DFT results

crystal; space group; case; functional; remark; result; lab value
SnSi4C3Ge2; P3m1; neutral Sn-on-Si antisite (SnSi) (site 3 of 4), 30-atom cell; DFT-PBEsol; -; "mean radial displacement of the defect's first coordination shell (positive outward) 0.290 Å; maximum host-atom displacement 0.290 Å"; -
Sc4Y3N7; R3m; Al substituting for Y (AlY) (site 3 of 3), 1 in 9; PET-OMat-S (machine-learned potential); -; substitutional energy 2.3 eV; -
Mg2Pb; P-3m1; -; LAK; -; mean density of states in a window of roughly ±0.4 eV centred on E_F 0.357 states/eV per atom; -
V2InYO8; I-4; neutral vacant vanadium site (Va(V)) (site 1 of 2), 24-atom cell; PBEsol+U; -; "M_tot per cell 5 μ_B; highest spin magnetic moment among all atomic sites 0.994 μ_B"; -
Li4Ag2InBi; R3m; neutral Li-on-Ag antisite (next to 1 Bi, 3 In and 10 Li), 32-atom cell, from the pure elements; revPBE+D3(BJ); doubtful: it includes the strain energy of another functional's geometry; ΔE_f 0.0 eV; -
MoN; P6_3/mmc; C substituting for N (CN), 1 in 16; DFT-PBEsol; -; "length of lattice vector a 2.836 Å; cell parameter along the c axis 11.29 Å; average of the 6 shortest interatomic distances from the doping site 2.150 Å; relative change in volume per atom 0.228 %"; -
Al2Co; P-3m1; -; DFT-PBEsol; -; "mean density of states in a window of roughly ±0.4 eV centred on E_F 0.719 states/eV per atom; spin polarization near the Fermi level -40.12 %; highest spin magnetic moment among all atomic sites 1.446 μ_B"; -
Sb2Te3; -; nanosheet; r²SCAN+D3(BJ); -; electron affinity (EA) 4.2 eV; -
ZnN2O6; Pa-3; Ga substituting for Zn (GaZn), 1 in 4; RPBE; -; "M_tot per cell 1 μ_B; highest spin magnetic moment among all atomic sites 0.081 μ_B"; -
M-TaYO4; -; Zr substituting for Y (ZrY), 1 in 4; DFT-r2SCAN; -; "length of lattice vector a 6.896 Å; length of lattice vector b 10.85 Å; cell parameter along the c axis 5.053 Å; average of the 8 shortest interatomic distances from the doping site 2.247 Å; relative change in volume per atom -2.503 %"; -
TiNbO4; P21/c; (001) surface, 7.6 Å film; DFT-PBE; -; surface formation energy 1.1 J m-2; -
In; Im-3m; -; DFT-PBEsol; doubtful; mean density of states in a window of roughly ±0.4 eV centred on E_F 0.493 states/eV per atom; -
ordered PtSSe0.5Te0.5; Pm; -; PBE+D3(BJ); -; "length of lattice vector a 4.946 Å; length of lattice vector b 3.721 Å; cell parameter along the c axis 6.482 Å"; -
Zn3Cd3S5Te; P3m1; Ga substituting for Zn (GaZn) (site 1 of 3), 1 in 9; PET-MAD-S 1.6+D3(BJ) (machine-learned potential); -; substitutional energy 1.1 eV; -
NbTa2C3; Immm; -; DFT-PBE; -; E_f -0.6 eV atom⁻¹; -
WTaSe4; C2/m; nanosheet, 1 layer; r²SCAN+D3(BJ)-ATM; -; vacuum work function 5.4 eV; -
Y2ScInGa2N6; Cm; -; DFT-r2SCAN; -; cell volume per atom 12 A^3/atom; -
bcc Li; -; -; DFT-r2SCAN; -; cell volume per atom 21 A^3/atom; volume = 21.63 Å³/atom (293 K, diffraction)
Ta2O5(010) surface; Cmmm; 13.0 Å film; PET-MAD-S 1.6 (machine-learned potential); -; surface formation energy 0.8 J m-2; -
Ni3Fe2Ru(110) surface; P4/mmm; 7.1 Å film; DFT-PBEsol; -; vacuum work function 4.8 eV; -
AlRhRuTi; P4mm; -; PET-MAD-S 1.6 (machine-learned potential); -; "VRH shear modulus G 102.8 GPa; polycrystalline Young's modulus (Hill) 259.7 GPa; elastic stiffness coefficient c11 347.6 GPa; elastic stiffness coefficient c12 120.5 GPa; elastic stiffness coefficient c13 86.95 GPa; elastic stiffness coefficient c33 363.0 GPa"; -
Al3Ga5N3Sb5; P3m1; -; DFT-PBE; doubtful: it includes the strain energy of another functional's geometry; E_f 0.1 eV atom⁻¹; -
beta-Sn3N4; P63/m; (0001) surface, 5.2 Å film; PBEsol+D3; -; calculated band gap 0.0 eV; bulk Sn3N4 (γ, spinel, Fd-3m): band gap = 1.55 eV
Ta2AsP; Imm2; -; PET-OMat-S (machine-learned potential); -; "VRH shear modulus G 105.1 GPa; polycrystalline Young's modulus (Hill) 266.2 GPa"; -